Calculated properties

compound  symmetry  system  functional  remark  result  measured
Sr2CuO2Cl2  I4/mmm  +1% uniaxial strain along [110]  DFT (PBEsol)  -  volume 17 Å³/atom  unstrained Sr2CuO2Cl2 (I4/mmm): volume = 17.63 Å³/atom (diffraction)
YbLa2O4I  P4/mmm  -  MACE-MPA-0 (machine-learned potential)  without LO-TO splitting  highest zone-center phonon 364 cm-1  -
half-Heusler ScNiSb  -  -  SevenNet-0 (machine-learned potential)  -  bulk modulus 97 GPa  -
monoclinic Hg3PI3  Pm  -  mBJ  -  electron effective mass 0.19 m_e  -
rhombohedral LaAlO3  R-3c  [0001]–[11-20] shear strain: +3%  DFT (PBEsol)  -  electron effective mass 0.61 m_e  -
trigonal RbInBiH  P3m1  -  DFT (LDA)  -  formation energy -0.3 eV/atom  -
AgBGeS4  I-4  -  PET-MAD-S 1.6 (machine-learned potential)  -  bulk modulus 54 GPa  -
cubic Sc3GeN  Pm-3m  -  HSE12  -  lowest optical phonon at the zone centre (negative if imaginary) 141.5 cm⁻¹  -
orthorhombic InS  Pnnm  -  GLLB-SC  -  hole mass (harmonic mean over directions) 0.822 m_e  -
trigonal MgZn2O3  P3m1  +1.2% strain applied along the [11-20] axis  evGW0@r2SCAN  -  calculated smallest direct gap 3.425 eV  MgZn2O3 (alloy, P63mc): band gap = 3.99 eV (film, optical transmission)
orthorhombic Hf3NbC3N  Amm2  -  DFT (LDA)  doubtful: it includes the strain energy of another functional's geometry  formation energy -1.2 eV/atom  -
2H-YCuO2  P63/mmc  -  DFT (PBEsol)  doubtful  electron effective mass 0.77 m_e  -